Task: estimate the PET-MAD-S 1.6 (machine-learned potential) result for Tl2PdHgCl6 [C2/m] (+4.5% shear strain between [001] and [010]).
Answer: strain energy per atom 1.298 meV atom⁻¹ and stress in shear 0.309 GPa

Task: estimate the GGA-PBEsol result for B2CoFe3 [Fmm2].
Answer: density of states N(E) averaged over approximately E_F ± 0.2 eV 0.721 states/eV per atom, spin polarization near the Fermi level -3.22 %, Voigt–Reuss–Hill shear modulus 155.3 GPa, Hill Young's modulus E_H 391.8 GPa, largest local spin magnetic moment μ_spin 1.832 Bohr magnetons and ν (Hill average) 0.262

Q: What does GGA-PBEsol give for VRh [Pmma] (on the lattice of CrRh)?
A: The density of states N(E) averaged over approximately E_F ± 0.2 eV is 1.253 states/eV per atom and the avg. Fermi velocity v_F is 3.062 10⁵ m/s.

Q: What does r²SCAN+D3(BJ)-ATM give for cubic O3Re?
A: The V/N is 13.1 Å³ per atom.
When it is measured, the volume is 13.02 Å³/atom (diffraction).

Task: estimate the HSE result for YInOSe2 [P4/nmm] (remark: doubtful).
Answer: harmonic average of the effective mass of holes over crystal directions 0.797 m_0

Q: What does DFT-LDA give for CuPt7 [Fm-3m] (remark: doubtful: it includes the strain energy of another functional's geometry)?
A: The ΔH_f is -0.04 eV/atom.

Q: What does PBE0+SOC give for F6PbZn [R-3] (uniaxial strain ∥ [1-100]: +1%)?
A: The calculated lowest direct bandgap is 4.950 eV, the strain energy per atom is 0.122 meV atom⁻¹ and the σ_uniaxial (tensile > 0) is 0.260 GPa.

Q: What does r²SCAN give for Sn3PO4F3 [R3]?
A: The static k value is 16.0.

Task: estimate the HISS result for LaO4V [I41/a].
Answer: calculated lowest direct bandgap 5.484 eV

Task: estimate the rVV10 result for Bi2OS2 [P4/nmm] (+3% (110) biaxial strain).
Answer: strain energy per atom 16.38 meV atom⁻¹ and average in-plane stress (tensile positive) 3.545 GPa

Q: What does DD-RSH-CAM give for chalcopyrite AgAlSe2 (uniaxial strain ∥ [100]: -2%)?
A: The calculated E_g is 2.83 eV.
When unstrained AgAlSe2 (chalcopyrite, I-42d) is measured, the band gap is 2.55 eV.

Q: What does HSE give for Mo3V [Fm-3m]?
A: The density of states N(E) averaged over approximately E_F ± 0.2 eV is 0.414 states/eV per atom and the avg. Fermi velocity v_F is 8.236 10⁵ m/s.

Q: What does GGA-PBEsol give for AgCu2Ir [P2/m]?
A: The intrinsic resistivity at 300 K is 13.8 μΩ cm.

Q: What does SevenNet-0+D3(BJ) (machine-learned potential) give for InAl2As2Sb [Pm] (remark: without LO-TO splitting)?
A: The maximum zone-center phonon frequency (no LO-TO splitting) is 320 cm⁻¹.

Q: What does MACE-MPA-0+D3(BJ) (machine-learned potential) give for BrCdI3Zn [P1]?
A: The V/N is 38.3 Å³ per atom.

Task: estimate the MACE-MPA-0 (machine-learned potential) result for CsNa2NbO4 [I-42m] (remark: without LO-TO splitting).
Answer: maximum zone-center phonon frequency (no LO-TO splitting) 746 cm⁻¹

Q: What does HSE06+D3 give for gamma-GaSe [R3m] (shear strain of +3% between the [11-20] and [1-100] directions)?
A: The average nearest-neighbour interatomic distance is 2.448 angstrom, the smallest first-neighbour distance of selenium is 2.447 angstrom and the longest Se bond length in the first coordination shell is 2.469 angstrom.

Q: What does DFT-LDA give for AsBPSb [Pmm2]?
A: The density of states N(E) averaged over approximately E_F ± 0.2 eV is 0.211 states/eV per atom and the avg. Fermi velocity v_F is 7.573 10⁵ m/s.

Task: estimate the GGA-PBEsol result for KLiO [Cmce] (shear strain of +0.75% between the [100] and [010] directions).
Answer: ε_∞ (isotropic average) 3.087 and static refractive index n(0) averaged over directions 1.757

Q: What does rev-vdW-DF2 give for C2N2Nb3Zr [P4/mmm] (cell parameters taken from TiNb3C2N2)?
A: The calculated E_g is 0.00 eV.

Q: What does HSE give for D022 Ni3W (under an applied pressure of 5 GPa)?
A: The lowest zone-center optical phonon frequency (negative if imaginary) is 183.6 cm⁻¹.

Task: estimate the r²SCAN result for NaCl-type CCr.
Answer: V/N 8.9 Å³ per atom

Task: estimate the RPA@r²SCAN result for ZrIrBi [F-43m].
Answer: ΔH_f -0.75 eV/atom

Task: estimate the r²SCAN result for CdMoF6 [R-3].
Answer: largest local spin magnetic moment μ_spin 1.281 Bohr magnetons